First-principles data

According to PET-OMAD-S (machine-learned potential), Pb1 Si3 in P4̄m2, tetragonal (with the lattice vectors of SnSi₃) (remark: without LO-TO splitting) has an ω_max(Γ) of 466 cm⁻¹. In experiments on MgAg (Pm-3m), the bulk modulus is 67.6 GPa (beta', single crystal, 150 K, from single-crystal elastic constants). According to DFT-LDA, beta′-MgAg has an incompressibility of 82 GPa. Experiment gives SnO2 (P42/mnm) a volume of 11.91 Å³/atom (diffraction). According to DFT (PBE), tin(IV) oxide (SnO₂) in Fd3̄m, cubic has a V/N of 15.5 A^3/atom. At the HSE06@PBE level, Sr6SiGeO2 in Imm2 shows a calculated energy gap of 0.73 eV. According to DFT (r2SCAN), Ag2AlInTe4 in I-4 (-0.8% biaxial strain in the (001) plane) has a V/N of 32.2 A^3/atom. At the PBE0@PBE level, ordered Hf₀.₇₅Zr₀.₂₅O₂ in Amm2, orthorhombic (+1.6% biaxial strain parallel to (100), zero out-of-plane strain) shows a calculated minimum direct band gap of 7.165 eV. At the DFT (r2SCAN) level, ZnGeTi2O6 in R3 (-3% biaxial strain in the (0001) plane) shows a directional harmonic mean hole mass ⟨1/mh*⟩⁻¹ of 2.425 m_e and an average in-plane normal stress (+ tensile, − compressive) of -6.882 GPa. At the DFT (PBEsol) level, HfCoNiSi2 in I-4m2 (+3.6% biaxial strain in the (110) plane, other dimensions held) shows a density of electronic states g(E) within roughly 0.2 eV on either side of the Fermi level of 0.671 states/eV per atom, a DOS spin polarization near EF of 3.73 %, a largest on-site spin moment of 0.440 Bohr magnetons, an elastic strain energy of 44.59 meV per atom and an average in-plane normal stress (+ tensile, − compressive) of 14.01 GPa.